Computed values

| Crystal | Space group | Case | Functional | Remark | Result | lab value |
|---|---|---|---|---|---|---|
| Al3N2As | #119 | - | HSE | doubtful | calculated smallest direct gap 0.834 eV | - |
| BaSe3 | #127 | - | r²SCAN+D3(BJ)-ATM+SOC | doubtful: it includes the strain energy of another functional's geometry | energy of formation -1.2 eV/atom | - |
| Tl2AsBi | #122 | - | HSE | - | energy of formation 0.1 eV/atom | - |
| Ni6SiSb | P4/mmm | - | r²SCAN+rVV10 | - | energy of formation -0.3 eV/atom | - |
| cristobalite-type AlPO4 | I-4 | - | B1WC | - | calculated band gap 7.5 eV | AlPO4 (phase not stated): optical gap = 8.1 eV |
| Ag3SbO4 | #218 | - | HISS | - | Poisson's ratio (Hill average) 0.415; longitudinal speed of sound in a polycrystal 3.687 km/s; transverse speed of sound in a polycrystal 1.402 km/s; elastic Debye temperature 189.4 K | - |
| RaMgAsH | #156 | - | GGA-PBEsol | without LO-TO splitting | top optical phonon 946 cm-1 | - |
| HfVI6 | #12 | +1.5% (0001) biaxial strain | r²SCAN+D3(BJ) | - | highest zone-centre vibration of the computed cell 210.7 cm⁻¹; largest spin moment on one atom 2.637 μB; energy relative to the unstrained cell 1.194 meV/atom; mean in-plane stress, positive in tension 0.317 GPa | - |
| SrAlGaB2O7 | R3 | -3% biaxial strain in the (0001) plane | GGA-PBEsol | - | calculated band gap 4.3 eV | - |
| MgPb2Zn2Se5 | #119 | - | HSE | - | energy of formation -0.7 eV/atom | - |
| Ir2GeSb | #26 | - | HSE | - | density of states within about 0.2 eV of the Fermi level 0.119 states/eV per atom | - |
| MgMoN2 | #194 | - | SevenNet-0+D3(BJ) (machine-learned potential) | - | volume 10 Å³/atom | volume = 9.68 Å³/atom (298 K, diffraction) |